Computed values

r²SCAN run on CaCu4Al6 (P-6m2) finished: bulk modulus = 100 GPa
r²SCAN run on monoclinic ZnCuNi3La (P2/m) finished: bulk modulus = 125 GPa
r²SCAN run on double perovskite TiZnLa2O6 finished: bulk modulus = 165 GPa
r²SCAN run on rhombohedral InPd3Sr2 (R-3m) finished: bulk modulus = 75 GPa
r²SCAN run on trigonal WTi2O6 (P-31m) finished: bulk modulus = 257 GPa
r2SCAN+rVV10 run on rhombohedral Mg(CH5N3)6(BH4)2 (R-3) finished: bulk modulus = 20 GPa
r²SCAN run on tetragonal Au3Zr4 (I4/mmm) finished: bulk modulus = 131 GPa
r2SCAN+rVV10 run on rhombohedral SnCoF6 (R-3) finished: bulk modulus = 36 GPa
r2SCAN+U run on elpasolite FeKRb2F6 finished: bulk modulus = 42 GPa
r2SCAN+rVV10 run on orthorhombic CdAuRb2 (Cmcm) finished: bulk modulus = 11 GPa
r2SCAN+D4 run on rhombohedral ScSbS3 (R-3m) finished: bulk modulus = 35 GPa
r2SCAN+rVV10 run on CdPo (F-43m) finished: bulk modulus = 37 GPa
r²SCAN run on orthorhombic InHf48Mg15N16 (Fmm2) finished: bulk modulus = 125 GPa
r²SCAN run on wurtzite BeO finished: bulk modulus = 225 GPa; vs experiment: bulk modulus = 249 GPa (wurtzite (B4), 300 K, ultrasonic)
r2SCAN+rVV10 run on rhombohedral Bi3YO6 (R-3) finished: bulk modulus = 63 GPa
r²SCAN run on perovskite HfCdO3 finished: bulk modulus = 189 GPa
r²SCAN run on rhombohedral Al31CoO48 (R3) finished: bulk modulus = 257 GPa
r²SCAN run on orthorhombic PbCa3Se4 (Pmmm) finished: bulk modulus = 52 GPa
r2SCAN+rVV10 run on rucklidgeite (Bi2PbTe4), NM calculation finished: bulk modulus = 33 GPa; vs experiment: Bi2PbTe4 (R-3m): bulk modulus = 41.5 GPa (powder, synchrotron X-ray diffraction in a diamond anvil cell)
r2SCAN+U run on monoclinic CrTlF4 (C2/c) finished: bulk modulus = 45 GPa
r²SCAN run on rhombohedral Ni3Co3Fe (R3m) finished: bulk modulus = 212 GPa
r2SCAN+rVV10 run on monoclinic BaHCl3 (P21/c) finished: bulk modulus = 24 GPa
r2SCAN+rVV10 run on cubic Pb15SrSe16 (Im-3m) finished: bulk modulus = 54 GPa
r²SCAN run on orthorhombic Zn3Pd2Sr (Cmcm) finished: bulk modulus = 78 GPa
r2SCAN+rVV10 run on NbSeCl3 (P2/c) finished: bulk modulus = 18 GPa
r²SCAN run on orthorhombic V3BaO6 (Immm) finished: bulk modulus = 167 GPa
r²SCAN run on tetragonal CuCaO2 (P4/mmm) finished: bulk modulus = 137 GPa; vs experiment: bulk modulus = 96 GPa
r²SCAN run on rhombohedral RhAl31O48 (R3) finished: bulk modulus = 256 GPa
r²SCAN run on tetragonal Be3Ru (I4/mmm) finished: bulk modulus = 189 GPa
r2SCAN+rVV10 run on Pb4Sb2Te2S5 (R-3m) finished: bulk modulus = 43 GPa
GGA-PBEsol run on tetragonal Au2ZnO4 (I41/amd) finished: bulk modulus = 80 GPa
r²SCAN run on Sr2OsH6 (Fm-3m) finished: bulk modulus = 54 GPa